Compound	Symmetry	Case	experimental value	Functional	Remark	Calculated bandgap [eV]
GaAl3N4	R3m	-	Al0.75Ga0.25N (alloy, wurtzite, P63mc): band gap = 5.25 eV (film, 300 K, deep-UV photoluminescence)	HSE06	-	4.20
Pt2IBr3	P1, #1	-3% biaxial strain in the (001) plane	-	HSE06	-	2.35
PbOsNbLi	F-43m, #216	-	-	mBEEF	-	0.61
SnCdO3	P21/m, #11	-0.75% uniaxial strain along [010]	unstrained SnCdO3 (Pnma): band gap = 3.0 eV (powder)	LDA	-	0.80
Al2Mo3Nb3	Pmm2, #25	-	-	HSE06	-	0.00
LuSr2SbO6	C2/m, #12	-	-	HSE06	-	5.48
PbSi3CGe3	Amm2, #38	+0.75% biaxial strain in the (010) plane	-	LDA	-	0.00
Mo2SSe3	C2/m, #12	-	-	HSE06+D3(BJ)	-	1.11
Hf4CN3	P-3m1, #164	-	-	r2SCAN+SOC	-	0.00
In3NAsSb	P3m1, #156	-0.5% uniaxial strain along [1-100]	-	HSE12	-	0.00
Cd3Zn4Se7	R3m	-2% biaxial strain in the (0001) plane	-	TM	-	0.85
fcc Ir	Fm-3m	+0.8% uniaxial strain along [110]	unstrained Ir (Fm-3m): band gap = 0 eV (a metal, no gap)	HSE06	-	0.00
GaAlAg2S3Te	P1, #1	-	-	HSE06	-	2.31
MnP-type NiSi	Pnma	+1.5% biaxial strain in the (001) plane	unstrained NiSi (Pnma): band gap = 0 eV (a metal, no gap)	HSE12s	doubtful: it relaxed to a cell whose proportions differ from the given one's by over 8%	0.00
Au5Cr	Cmmm, #65	-1.5% biaxial strain in the (001) plane	-	HSE06	-	0.00
Mo2NbTi	Fm-3m, #225	-	-	optB88-vdW	-	0.00
GaInPAs	Pmm2, #25	-	-	DD-RSH-CAM	-	1.06
ZnMg2S2Se	Cmc21, #36	-	-	LDA	-	2.45
SrGeSSe	P4/mmm, #123	-	-	HSE06	-	1.11
Ga2Al2AsBi3	P3m1, #156	on the lattice of Ga2Al2AsSb3	-	r2SCAN+SOC	-	0.00
RbLaIn2Br6	R3	-	-	EV93	-	2.56
Zn2BeCdS4	P3m1, #156	on the lattice of MgBeZn2S4	-	PBEsol	-	1.90
HfSe2	R-3m, #166	-	HfSe2 (P-3m1): band gap = 1.1 eV	revPBE0	-	1.78
AgLi3Cl4	R3m, #160	-	-	r2SCAN50+SOC	-	7.18